DFT results

compound & symmetry & case & method & remark & result & measured \\
\hline
rhombohedral Cl$_{6}$OsTl & R$\bar{3}$m & - & DFT-r2SCAN & - & theoretical widest gap near the Fermi level 1.225 eV; theoretical gap between filled and empty levels 1.225 eV & - \\
TiSi2C3 & P3m1 & - & DFT (LDA) & doubtful: it includes the strain energy of another functional's geometry & energy of formation -0.12 eV per atom & - \\
hexagonal Al$_{3}$AsN$_{2}$ & P6$_{3}$mc & neutral interstitial H, 48-atom simulation cell, with respect to the elemental phases & PET-OMat-S (machine-learned potential) & - & defect formation energy 0.64 eV & - \\
Ni2AuIn2 & P4/mbm & (100) surface, 6.9 Å film & DFT-PBEsol & doubtful: the k-mesh, or the interpolation on it, may be too coarse & work function 4.27 eV & - \\
(100)-oriented Ga$_2$CuAsTe$_2$ surface & I$\bar{4}$m2 & 4.2 Å slab & MS0 & - & electron affinity 3.80 eV & - \\
GdAl & - & (110) film, about 8 Å thick, with Ga for the outermost Al & DFT-PBEsol & - & work function 3.41 eV & - \\
rhombohedral IrPtRh$_{2}$ & R$\bar{3}$m & - & mBEEF & - & density of states within about 0.2 eV of the Fermi level 1.197 states/eV per atom; mean Fermi velocity 4.815 10⁵ m/s & - \\
orthorhombic FePt$_{2}$Zr$_{5}$ & Pbam & - & PET-OMat-S (machine-learned potential) & - & lowest optical phonon at the zone centre (negative if imaginary) 38.52 cm⁻¹ & - \\
orthorhombic SSeTeZn$_{3}$(100) & Imm2 & 4.0 Å thick layer & r2SCAN+D3(BJ) & - & ionization potential 5.43 eV & - \\
trigonal Cd$_{2}$MgSTe$_{2}$(11$\bar{2}$0) & P3m1 & 11.0 Å thick layer & DFT (LDA) & - & electron affinity 4.19 eV & - \\
Nb7ReRh8 & I4/mmm & middle pair & DFT-PBEsol & - & density of states within about 0.4 eV of the Fermi level 0.768 states/eV per atom & - \\
monoclinic Al$_{2}$Ge$_{2}$O$_{7}$(001) & C2/c & 13.7 Å thick layer & DFT-r2SCAN & - & electron affinity 4.09 eV & - \\
scandium orthoaluminate perovskite & - & Ba dopant on a Sc site, 1 out of 8 & DFT (LDA) & - & theoretical widest gap near the Fermi level 4.027 eV; theoretical gap between filled and empty levels 0.049 eV & - \\
monoclinic GeS$_{3}$Sn & P2$_{1}$/c & - & rev-vdW-DF2 & - & theoretical smallest direct gap 1.607 eV & band gap = 2.23 eV \\
CaZnSbH & R-3m & (11-20) surface, 6.5 Å film & TM & - & theoretical smallest direct gap 0.974 eV & - \\
monoclinic CaP$_{4}$Y$_{2}$Zr & P2/m & Nb dopant on a Zr site, 1 out of 4 & DFT-PBEsol & - & density of states within about 0.4 eV of the Fermi level 0.196 states/eV per atom & - \\
monoclinic LaGe (lanthanum monogermanide) & P2$_{1}$/m & - & DFT-HSE06 & - & theoretical band gap 0.00 eV & LaGe (Pnma): band gap = 0 eV (a metal, no gap) \\
orthorhombic C$_{3}$GeSi$_{3}$Sn & Amm2 & As dopant on a C site (4-fold site), 1 out of 12 & r2SCAN-L & doubtful: it includes the strain energy of another functional's geometry & substitution energy 1.45 eV & - \\
tetragonal AgAuZr$_{2}$ & I4/mmm & Zn dopant on an Ag site, 1 out of 8 & r2SCAN+SOC & - & density of states within about 0.4 eV of the Fermi level 0.935 states/eV per atom & - \\
monoclinic Au$_{4}$ScSr$_{2}$YZn$_{4}$ & C2/m & - & DFT-r2SCAN & - & energy of formation -0.67 eV per atom & - \\
hexagonal Cu$_{2}$SnSr(11$\bar{2}$0) & P6$_{3}$/mmc & 8.8 Å thick layer & DFT-PBEsol & - & mean distance to the nearest neighbour 2.689 Å; distance between the film's outermost nuclei 6.883 Å; shortest distance between two atoms 2.541 Å & - \\
Cd5HgTe6 & C2 & (100) surface, 6.9 Å film & DFT-r2SCAN & - & theoretical smallest direct gap 1.701 eV & - \\
orthorhombic AgMo$_{3}$ & Cmmm & neutral Ag-on-Mo antisite (8-fold site), 36-atom cell, Mo-rich growth conditions & DFT-PBEsol & doubtful & defect formation energy 1.15 eV & - \\
tetragonal Ca$_{4}$InSb & P4/mmm & - & DFT (LDA) & - & density of states within about 0.4 eV of the Fermi level 0.460 states/eV per atom & - \\
hexagonal InN$_{2}$STi$_{4}$ & P$\bar{6}$m2 & Tl dopant on an In site, 1 out of 4 & DFT (LDA) & - & density of states within about 0.4 eV of the Fermi level 0.503 states/eV per atom & - \\
Ag$_{2}$LaZn$_{2}$ & - & thin (100)-oriented layer, slab thickness of about 8 Å, indexed in the ordered cell, Ag atoms nearest the surface replaced with Hg & DFT-PBEsol & - & work function 3.71 eV & - \\
tetragonal Mg$_{4}$SrY$_{3}$ & P4/mmm & - & DFT-HSE06 & - & density of states within about 0.4 eV of the Fermi level 0.788 states/eV per atom & - \\
V2Al2B & Amm2 & - & DFT-PBEsol & - & energy of formation -0.08 eV per atom & - \\
orthorhombic BiCu$_{6}$SbTe$_{8}$ & Amm2 & - & MACE-MPA-0 (machine-learned potential) & - & shear modulus (Hill average) 9.71 GPa; Young's modulus (Hill average) 27.05 GPa; highest zone-centre vibration of the computed cell 165.5 cm⁻¹; energy of mixing from Cu3BiTe4 and Cu3SbTe4 in the I-42m structure 0.814 meV/atom; Poisson's ratio (Hill average) 0.393; longitudinal speed of sound in a polycrystal 2.984 km/s & - \\
hexagonal Ge$_{3}$Ir$_{6}$SiY & P$\bar{6}$m2 & - & r2SCAN-L & - & density of states within about 0.4 eV of the Fermi level 0.363 states/eV per atom & - \\
monoclinic Cs$_{2}$MoO$_{2}$S$_{2}$(001) & C2/c & 13.1 Å thick layer & DFT-PBEsol & - & electron affinity 3.21 eV & - \\
AsO$_{5}$Ta & - & thin (100)-oriented layer, slab thickness of about 10 Å, indexed in the ordered cell, O atoms nearest the surface replaced with S & DFT-HSE06 & - & electron affinity 4.47 eV & - \\